DFT results

* YbAu2Si2, (100) surface slab, about 11 Å thick, with Ag for the outermost Au: DFT (PBEsol) (remark: doubtful) DOS within ~0.2 eV of E_F 1.585 states/eV per atom
* Nb3GaC (space group Cmcm): PET-OMat-S (machine-learned potential) formation energy from the elements -0.51 eV per atom
* tetragonal potassium uranate(001) (space group I4/mmm, #139), 13.2 Å film: PBEsol+SOC CBM depth below vacuum 1.98 eV
* FePO4 (space group C2221), Co substituting for Fe, 1 in 4: DFT (r2SCAN) (remark: not the ground state) total magnetization of the cell 19 Bohr magnetons, largest atomic spin magnetic moment 3.930 Bohr magnetons
* monoclinic Ta2RuCN2 (space group Pm, #6): DFT (r2SCAN) calculated VBM–CBM gap 0.00 eV
* VPO5 (space group P4/nmm), sheet, 1 layer: DFT (r2SCAN) CBM depth below vacuum 6.00 eV
* Mn3P, (001) surface slab, about 9 Å thick: DFT (r2SCAN) (remark: not the ground state) net spin moment 2.21 μB/atom
* rhombohedral In3Se(10-10) (space group R-3m, #166), 4.5 Å film: hybrid DFT (HSE06) calculated VBM–CBM gap 0.00 eV
* rhombohedral SrLa2RuO6 (space group R-3, #148), Cl at the O position, 1 in 24: hybrid DFT (HSE06) calculated width of the largest electronic gap close to E_F 1.694 eV, calculated energy gap between occupied and unoccupied states 1.694 eV, total magnetization of the cell 7 Bohr magnetons, largest atomic spin magnetic moment 1.393 Bohr magnetons
* Hf2Zr2C3 (space group P-1), (001) surface, 11.2 Å film: DFT (r2SCAN) mean nearest-neighbor separation 2.231 Å, film thickness (nucleus to nucleus) 9.576 Å, shortest nearest-neighbor distance 2.198 Å
* cubic SnZn3S4 (space group P-43m, #215): PET-OMat-S (machine-learned potential) maximum phonon frequency at Γ (simulation cell) 302.3 cm^-1
* BaNi2Ga2 (space group I4/mmm), neutral B interstitial, 25-atom cell: DFT (PBEsol) DOS within ~0.4 eV of E_F 0.628 states/eV per atom
* monoclinic Zr5Ta3C4 (space group Cm, #8): hybrid DFT (HSE06) calculated VBM–CBM gap 0.00 eV
* monoclinic Zr3W3C5 (space group Cm, #8): DFT (r2SCAN) formation energy from the elements -0.55 eV per atom
* triclinic PbCdSeTe (space group P1, #1), neutral Te self-interstitial, 36-atom cell: r2SCAN50 calculated width of the largest electronic gap close to E_F 2.915 eV, calculated energy gap between occupied and unoccupied states 2.915 eV
* cubic RhNiCuZn(110) (space group F-43m, #216), 6.1 Å film: hybrid DFT (HSE06) DOS within ~0.2 eV of E_F 0.287 states/eV per atom, spin polarisation near the Fermi level -9.65 %, largest atomic spin magnetic moment 0.986 Bohr magnetons
* 3R-tungsten disulphide (space group R3m, #160), 2D form, 2 layers: GW (G₀W₀@r2SCAN) calculated VBM–CBM gap 2.19 eV [expt.: WS2 (R3m): optical gap 2.02 eV (film, 1 layer, photoluminescence band centre)]
* cubic Ba2RuSnO6 (space group Fm-3m, #225): DFT (r2SCAN) DOS within ~0.4 eV of E_F 0.349 states/eV per atom, spin polarisation near the Fermi level -91.23 %, largest atomic spin magnetic moment 1.415 Bohr magnetons
* BaRu2As2, (101) surface slab, about 8 Å thick (on the ordered crystal's own axes): DFT (LDA) work function φ 4.42 eV
* monoclinic RbCaBrI2(010) (space group P21/m, #11), 6.9 Å film: DFT (r2SCAN) E_vac − E_VBM 6.19 eV
* hexagonal Fr3OI(10-10) (space group P63/mmc, #194), 21.1 Å film: hybrid DFT (HSE06) (remark: doubtful: it includes the strain energy of another functional's geometry) surface energy γ 0.07 J/m^2
* monoclinic Ba4PI5(010) (space group C2/m, #12), 9.7 Å film: hybrid DFT (HSE06) surface energy γ 0.29 J/m^2
* orthorhombic EuMg2Si2 (space group Fmmm, #69): DFT (PBEsol) V/N 20.8 Å³/atom
* tetragonal K3InBr4 (space group I4/mmm, #139), neutral vacancy on the Br sublattice (next to 1 In and 5 K), 32-atom cell: r2SCAN+D3(BJ)-ATM total magnetization of the cell 1 Bohr magnetons, largest atomic spin magnetic moment 0.259 Bohr magnetons